First-principles data

monoclinic InSbS4 [P2/m], isolated sheet, 1 ML; r2SCAN+rVV10; heat of formation: -0.4 eV atom⁻¹
monoclinic YLu3S4Te2 [C2]; DFT (PBEsol) (remark: doubtful: it relaxed to a cell whose proportions differ from the given one's by over 8%); bulk modulus: 50 GPa
Ca2Au6Sb, (10-10) film, about 11 Å thick (on the ordered crystal's own axes); hybrid DFT (HSE06); workfunction: 3.7 eV
orthorhombic VWAsP(100) [Pmn2_1], film thickness 9.8 Å; hybrid DFT (HSE06); workfunction: 4.5 eV
rhombohedral intermetallic Ru2Co5(0001) [R-3m], film thickness 14.2 Å; AM05; average DOS within approximately ±0.2 eV of the Fermi level: 1.548 states/eV per atom; spin polarization ratio near the Fermi energy: -35.61 %; largest single-site spin moment (m_max): 1.678 Bohr magnetons
Sc7Rh2Se2 [Imm2], (010) surface, 14.0 Å film; PET-OMat-S (machine-learned potential); surface formation energy: 1.6 J m⁻²
monoclinic AcCN2F(010) [P2_1/m], film thickness 12.3 Å; DFT (r2SCAN); electron affinity (EA): 0.8 eV
monoclinic intermetallic W4Mo3(001) [C2/m], film thickness 15.6 Å; DFT (r2SCAN); mean nearest-neighbor separation: 2.657 Å; extent of the slab's atomic coordinates along the surface normal: 14.48 Å; shortest interatomic distance d_min: 2.555 Å
Ti6In2N, (111) film, about 10 Å thick (on the ordered crystal's own axes); DFT (PBEsol); average DOS within approximately ±0.2 eV of the Fermi level: 1.440 states/eV per atom
geikielite (MgTiO3) [R-3], Cd substituting for Mg, 1 in 8; hybrid DFT (HSE06); a-axis lattice constant: 5.073 Å; lattice parameter c: 13.98 Å; ⟨d⟩ from the doped site to its 6 NNs: 2.254 Å; volumetric strain based on volume per atom: 2.008 %
monoclinic Ga2AlAsSb2 [P2]; DFT (PBEsol); theoretical maximum bandgap in the neighbourhood of the Fermi energy: 0.211 eV; theoretical energy separation between the highest filled and lowest empty states: 0.211 eV
tin zinc sulfide (SnZnS2), substitutional indium impurity at the zinc site (In(Zn)) in a sheet, 1/8 substitution; GAM (remark: doubtful: it includes the strain energy of another functional's geometry); substitution energy: 1.0 eV
tetragonal intermetallic Mn2Ga3(110) [P4/m], film thickness 8.5 Å; DFT (PBEsol); magnetic moment: 1.1 Bohr magnetons per atom
monoclinic GeSiN2O(010) [Cc], film thickness 11.3 Å; DFT (PBEsol); electron affinity (EA): 4.3 eV
hexagonal scandium manganese germanide (ScMnGe) [P-62m], (10-10) surface, film thickness 11.3 Å; DFT (r2SCAN); average DOS within approximately ±0.2 eV of the Fermi level: 0.631 states/eV per atom; spin polarization ratio near the Fermi energy: -41.38 %; largest single-site spin moment (m_max): 4.106 Bohr magnetons
Cd5SSe4 [Immm], (100) surface, 7.9 Å film; DFT (PBEsol); surface formation energy: 0.5 J m⁻²
tetragonal intermetallic Ba2Sr2Cu [P4/mmm]; HSEsol; average DOS within approximately ±0.4 eV of the Fermi level: 0.899 states/eV per atom
rhombohedral intermetallic CaAu2Al(11-20) [R-3m], film thickness 8.9 Å; HSEsol; workfunction: 4.1 eV
cubic magnesium titanium oxide (Mg6TiO8) [Fm-3m], neutral vacant oxygen site (Va(O)) (6-fold site), 30 atoms per supercell, pure elements as reference; r2SCAN+rVV10; E_form: 7.5 eV
SrAuBi2 [P4/nmm], (100) surface, 4.7 Å film; vdW-DF3-opt1; workfunction: 3.9 eV
ScCoH3 [Cmcm]; DFT (PBEsol); atomic volume: 7 Å³/atom
tetragonal ordered PbSe0.5Te0.5(100) [P4/nmm], film thickness 8.9 Å; DFT-LDA (remark: doubtful: it includes the strain energy of another functional's geometry); surface formation energy: 0.4 J m⁻²
hexagonal BaSi2 (barium disilicide) [P6/mmm]; DFT-LDA (remark: doubtful: it includes the strain energy of another functional's geometry); heat of formation: -0.4 eV atom⁻¹ [experiment: BaSi2 (Pnma): formation enthalpy -140 kJ/mol (powder, Knudsen effusion vapour pressures)]
rhombohedral HfTi3C2N2(11-20) [R3m], film thickness 7.7 Å; r2SCAN+SOC (remark: doubtful: it includes the strain energy of another functional's geometry); surface formation energy: 3.3 J m⁻²